Calculated properties

Task: estimate the a hybrid's calculation of manganese's light (HSE06 ΔSCF on r²SCAN+U's structure, scaled to measurement) result for rock-salt CaO in Fm-3m.
Answer: Mn²⁺ photoluminescence (PL) energy 2.10 eV